We ran hybrid DFT (HSE06) on La2NiMnO6 in P21/c and found that its maximum magnetic moment on an individual atom is 2.68 μB, its μ_0M_s is 0.50 T and its magnetic energy difference ΔE = E_other − E_FM (lowest-energy other order) is 25 meV per magnetic atom. When it is measured, the saturation moment per atom is 0.42 μB (polycrystal, magnetization at 5 K). When La2NiMnO6 (double perovskite) is measured, the ordered moment is 3 μB (ceramic, for Mn, neutron diffraction).
We ran DFT (r2SCAN) on cubic double perovskite MoCrSr2O6 and found that its maximum magnetic moment on an individual atom is 2.19 μB, its μ_0M_s is 0.20 T, its unsigned degree of spin polarisation at E_F is 100 % and its magnetic energy difference ΔE = E_other − E_FM (lowest-energy other order) is 144 meV per magnetic atom.
We ran DFT-PBE on the cesium chromium fluoride CsCrF4 in P-62m, hexagonal and found that its maximum magnetic moment on an individual atom is 2.31 μB, its μ_0M_s is 0.00 T and its magnetic energy difference ΔE = E_other − E_FM (lowest-energy other order) is -29 meV per magnetic atom.
We ran DFT-PBE on the yttrium scandium nickel telluride Y3Sc3NiTe2 in P-62m, hexagonal and found that its maximum magnetic moment on an individual atom is 0.05 μB, its μ_0M_s is 0.03 T and its unsigned degree of spin polarisation at E_F is 7 %.
We ran DFT (r2SCAN) on WGd3O6Cl3 in P63/m, hexagonal (remark: the magnetic order is undecided) and found that its maximum magnetic moment on an individual atom is 6.88 μB, its μ_0M_s is 1.28 T and its magnetic energy difference ΔE = E_other − E_FM (lowest-energy other order) is 0.0 meV per magnetic atom.
When the strontium nickel oxide SrNi3O4 in Pm-3n, cubic is calculated with DFT-PBE, the maximum magnetic moment on an individual atom is 0.20 μB, the μ_0M_s is 0.01 T, the unsigned degree of spin polarisation at E_F is 1 % and the magnetic energy difference ΔE = E_other − E_FM (lowest-energy other order) is 1.1 meV per magnetic atom.
We ran r2SCAN+U on the calcium cobalt oxide Ca4Co3O9 in P1, triclinic (remark: the magnetic order is undecided) and found that its maximum magnetic moment on an individual atom is 1.21 μB, its μ_0M_s is 0.00 T and its magnetic energy difference ΔE = E_other − E_FM (lowest-energy other order) is -1 meV per magnetic atom.
When the cesium cobalt iodide Cs3CoI5 in P63, hexagonal is calculated with DFT-PBE, the maximum magnetic moment on an individual atom is 2.30 μB, the μ_0M_s is 0.00 T and the magnetic energy difference ΔE = E_other − E_FM (lowest-energy other order) is -1 meV per magnetic atom.
We ran DFT (r2SCAN) on TiCoBe4 intermetallic in Cmmm, orthorhombic and found that its maximum magnetic moment on an individual atom is 1.09 μB, its μ_0M_s is 0.00 T, its unsigned degree of spin polarisation at E_F is 0.0 % and its magnetic energy difference ΔE = E_other − E_FM (lowest-energy other order) is -1 meV per magnetic atom.
We ran r2SCAN+U on the vanadium oxide V3O7 in P1, triclinic and found that its maximum magnetic moment on an individual atom is 0.65 μB, its μ_0M_s is 0.00 T and its magnetic energy difference ΔE = E_other − E_FM (lowest-energy other order) is -2 meV per magnetic atom.
When Ba4AgCu2InO8 in I4/mmm is calculated with DFT (r2SCAN), the maximum magnetic moment on an individual atom is 0.42 μB, the μ_0M_s is 0.00 T and the magnetic energy difference ΔE = E_other − E_FM (lowest-energy other order) is -51 meV per magnetic atom.
When the chromium chloride CrCl2 in I41/amd, tetragonal is calculated with r2SCAN+U, the maximum magnetic moment on an individual atom is 3.45 μB, the μ_0M_s is 0.00 T and the magnetic energy difference ΔE = E_other − E_FM (lowest-energy other order) is -12 meV per magnetic atom. Experiment gives CrCl2 (Pnnm) an ordered moment of 3.68 μB (for Cr, 4.2 K).
We ran r2SCAN+U on the manganese fluoride Mn3F8 in C2/m, monoclinic and found that its maximum magnetic moment on an individual atom is 4.14 μB, its μ_0M_s is 0.00 T and its magnetic energy difference ΔE = E_other − E_FM (lowest-energy other order) is -8 meV per magnetic atom.
We ran DFT (r2SCAN) on ZrMn6Sn6 in P6/mmm and found that its maximum magnetic moment on an individual atom is 3.63 μB, its μ_0M_s is 0.00 T, its unsigned degree of spin polarisation at E_F is 0.0 % and its magnetic energy difference ΔE = E_other − E_FM (lowest-energy other order) is -25 meV per magnetic atom. In the lab, ZrMn6Sn6 (P6/mmm) shows an ordered moment of 2.11 μB (powder, for Mn, 2 K, neutron diffraction).
When Ta2CoC in P63/mmc is calculated with DFT (r2SCAN), the maximum magnetic moment on an individual atom is 1.53 μB, the μ_0M_s is 0.00 T, the unsigned degree of spin polarisation at E_F is 0.0 % and the magnetic energy difference ΔE = E_other − E_FM (lowest-energy other order) is -37 meV per magnetic atom.
We ran DFT-PBE on GdBe2 intermetallic in Fd-3m, cubic and found that its maximum magnetic moment on an individual atom is 7.00 μB, its μ_0M_s is 0.00 T, its unsigned degree of spin polarisation at E_F is 0.0 % and its magnetic energy difference ΔE = E_other − E_FM (lowest-energy other order) is -56 meV per magnetic atom.
When Lu5Ni13 intermetallic in R-3m, rhombohedral is calculated with DFT-PBE, the maximum magnetic moment on an individual atom is 0.16 μB, the μ_0M_s is 0.05 T, the unsigned degree of spin polarisation at E_F is 31 % and the magnetic energy difference ΔE = E_other − E_FM (lowest-energy other order) is 1 meV per magnetic atom.
When NiMnSe2O6 in P21/c, monoclinic is calculated with r2SCAN+U, the maximum magnetic moment on an individual atom is 4.23 μB, the μ_0M_s is 0.00 T and the magnetic energy difference ΔE = E_other − E_FM (lowest-energy other order) is -18 meV per magnetic atom.
We ran r2SCAN+U on CuMn2F6 in C2 (remark: the magnetic order is undecided) and found that its maximum magnetic moment on an individual atom is 4.23 μB, its μ_0M_s is 0.24 T and its magnetic energy difference ΔE = E_other − E_FM (lowest-energy other order) is -33 meV per magnetic atom.
We ran r2SCAN+D4 on O in I4/mmm and found that its maximum magnetic moment on an individual atom is 0.55 μB, its μ_0M_s is 0.00 T and its magnetic energy difference ΔE = E_other − E_FM (lowest-energy other order) is -29 meV per magnetic atom.
We ran DFT (r2SCAN) on GdMg2 in Fd-3m and found that its maximum magnetic moment on an individual atom is 7.66 μB, its μ_0M_s is 0.00 T, its unsigned degree of spin polarisation at E_F is 0.0 % and its magnetic energy difference ΔE = E_other − E_FM (lowest-energy other order) is -12 meV per magnetic atom.
We ran DFT (r2SCAN) on NbNiGa in Cmcm and found that its maximum magnetic moment on an individual atom is 0.43 μB, its μ_0M_s is 0.24 T, its unsigned degree of spin polarisation at E_F is 27 % and its magnetic energy difference ΔE = E_other − E_FM (lowest-energy other order) is 7 meV per magnetic atom.
We ran DFT (r2SCAN) on Ti2Cs2Sb2O in C2/m, monoclinic (remark: the magnetic order is undecided) and found that its maximum magnetic moment on an individual atom is 0.59 μB, its μ_0M_s is 0.10 T, its unsigned degree of spin polarisation at E_F is 100 % and its magnetic energy difference ΔE = E_other − E_FM (lowest-energy other order) is 1 meV per magnetic atom.
We ran r2SCAN+U on the nickel manganese chloride Ni3MnCl8 in R-3m, rhombohedral (remark: the magnetic order is undecided) and found that its maximum magnetic moment on an individual atom is 4.47 μB, its μ_0M_s is 0.00 T and its magnetic energy difference ΔE = E_other − E_FM (lowest-energy other order) is 0.0 meV per magnetic atom.